Compound & Symmetry & Case & Theory & Remark & Result & measured \\
\hline
Y2Sc4InN7 & R-3m & Hf substituting for Sc (site 2 of 2), 1 in 12 & r²SCAN & - & unit cell dimension a 3.289 Å; average distance from the dopant site to its 6 nearest neighbors 2.248 Å; ΔV/V (per-atom volumes) -0.055 % & - \\
BaPdGeSi2 & I4mm, #107 & - & PBEsol & without LO-TO splitting & highest phonon wavenumber at q = 0 (without LO–TO splitting) 294 1/cm & - \\
hexagonal CaNiSi$_2$ & P6$_3$/mmc & - & PBEsol & - & heat of formation -0.64 eV per atom & - \\
Co6NiCu5 & Pm & Mn substituting for Co (site 3 of 6), 1 in 12 & r2SCAN+rVV10 & - & electronic density of states near the Fermi level (within about 0.4 eV) 0.683 states/eV per atom; spin polarisation in the vicinity of the Fermi level -56.78 %; net magnetic moment of the simulation cell (spin only) 25.3 μ_B; maximum site-projected spin moment 3.549 μ_B & - \\
tetragonal Li$_2$SnF$_6$(001) surface & P4$_2$/mnm & 9.2 Å thick film & PET-OMat-S+D3(BJ) (machine-learned potential) & - & surface energy 0.40 J/m^2 & - \\
PdS2 & Pnnm & - & r²SCAN & - & mean atomic volume 17.8 Å^3/atom & PdS2 (Pbca): volume 18.99 Å³/atom (diffraction) \\
orthorhombic WCrB & Pnma & neutral vacancy on the tungsten sublattice (VW), 24-atom simulation cell & HSE06 & - & electronic density of states near the Fermi level (within about 0.4 eV) 0.372 states/eV per atom & - \\
trigonal Cd$_3$HgS$_2$Te$_2$(11-20) surface & P3m1 & 8.7 Å thick film & AM05 & - & valence band maximum below the vacuum level 5.42 eV & - \\
orthorhombic Pd$_3$Se$_2$(100) surface & Cmcm & 5.4 Å thick film & PBEsol & - & surface energy 0.69 J/m^2 & - \\
monoclinic InPS$_2$Se$_2$(100) surface & C2 & 14.7 Å thick film & LDA & - & valence band maximum below the vacuum level 5.94 eV & - \\
rhombohedral KBO$_2$ & R-3c & neutral vacancy on the oxygen sublattice (VO) (6-fold site), 48 atoms per supercell, pure elements as reference & LDA & doubtful: it includes the strain energy of another functional's geometry & defect formation energy 6.76 eV & - \\
monoclinic Rb$_2$TiBr$_4$I$_2$(001) surface & C2/m & 12.4 Å thick film & SCAN+rVV10 & doubtful: it includes the strain energy of another functional's geometry & surface energy 0.12 J/m^2 & - \\
tetragonal LiAg$_3$I$_4$ & I-42m & neutral vacancy on the silver sublattice (VAg) (site 1 of 2), 32 atoms per supercell, pure elements as reference & optB88-vdW & doubtful: it includes the strain energy of another functional's geometry & defect formation energy 0.67 eV & - \\
In2GaAs2Sb & P1 & neutral Sb vacancy (next to 1 Ga and 3 In), 36-atom cell & r²SCAN & - & average displacement of first-nearest-neighbor atoms away from the defect site -0.276 Å; maximum host-atom displacement Δr$_{max}$ 0.712 Å & - \\
Li2SrAg2P2 & R-3m & - & PET-MAD-S 1.6 (machine-learned potential) & without LO-TO splitting & highest phonon wavenumber at q = 0 (without LO–TO splitting) 385 1/cm & - \\
tetragonal YbBi$_2$O$_4$Br & P4/mmm & neutral bromine self-interstitial (Br$_\text{i}$), 32-atom simulation cell & mTASK & - & electronic density of states near the Fermi level (within about 0.4 eV) 0.309 states/eV per atom & - \\
Rh4InSe8 & F-43m & (001) surface, 15.8 Å film & r2SCAN+D3(BJ)-ATM & - & electronic density of states near the Fermi level (within about 0.2 eV) 0.477 states/eV per atom & - \\
HfZrVN3 & Imm2 & - & mBEEF & - & magnetic moment per atom 0.37 μB/atom & - \\
NbO & Pm-3m & Cl substituting for O, 1 in 12 & PBEsol & - & electronic density of states near the Fermi level (within about 0.4 eV) 0.460 states/eV per atom & - \\
orthorhombic Ti$_4$N$_3$ & Cmmm & - & HSEsol & - & electronic density of states near the Fermi level (within about 0.4 eV) 0.386 states/eV per atom & - \\
Nb$_4$VC$_5$ & - & thin (110)-oriented layer, film thickness ~9 Å, {321}-oriented with respect to the parent cubic axes, Mo in place of the outermost Nb & PBEsol & - & nearest-neighbor distance averaged over all atoms 2.051 Å; vertical height h between the lowest and highest atoms 7.839 Å; nearest-neighbour separation between a substitutional atom and the host film 1.945 Å & - \\
cubic ScMoCr$_4$ & F-43m & cobalt substituting for chromium (CoCr), Co doping level: 25% & PBEsol & - & electronic density of states near the Fermi level (within about 0.4 eV) 1.204 states/eV per atom & - \\
monoclinic La$_2$ZnSi(010) surface & P2$_1$/m & 10.3 Å thick film & PBEsol & - & work function φ 2.91 eV & - \\
orthorhombic GeSi$_{11}$ & C222 & arsenic substituting for germanium (AsGe), 1 out of 4 & r²SCAN & - & calculated max. energy gap near E$_F$ 0.715 eV; calculated E$_{LUMO}$ − E$_{HOMO}$ 0.000 eV & - \\
rhombohedral SnSi$_6$C$_7$ & R3 & neutral vacancy on the silicon sublattice (VSi) (site 2 of 2), 28 atoms per supercell, pure elements as reference & PBEsol & - & defect formation energy 8.08 eV & - \\
ScTiCo2 & Fm-3m & (110) surface, 6.4 Å film & optPBE-vdW & - & magnetic moment per atom 0.00 μB/atom & - \\
UV2 & Fd-3m & - & HSE06 & - & electronic density of states near the Fermi level (within about 0.4 eV) 1.199 states/eV per atom & - \\
InGa2Al3P6 & P3m1 & neutral Ga vacancy (site 2 of 2), 48-atom cell & r²SCAN & doubtful: the moment doesn't fit the electron count, so bands are partly filled on this k-mesh & net magnetic moment of the simulation cell (spin only) 1.222 μ_B; maximum site-projected spin moment 0.396 μ_B & - \\
monoclinic WCl$_4$ & C2/m & neutral chlorine self-interstitial (Cl$_\text{i}$), 40-atom simulation cell & B3LYP & - & net magnetic moment of the simulation cell (spin only) 1 μ_B; maximum site-projected spin moment 0.375 μ_B & - \\
monoclinic CaSe$_2$O$_5$ & C2/c & - & BEEF-vdW & - & hole effective mass m$_h$* harmonically averaged over directions 3.830 mₑ & - \\
Nb & Im-3m & - & HISS & - & electronic density of states near the Fermi level (within about 0.4 eV) 1.195 states/eV per atom & - \\
Zn3Hg3Se4Te2 & Cm & - & PBEsol & - & heat of formation -0.35 eV per atom & - \\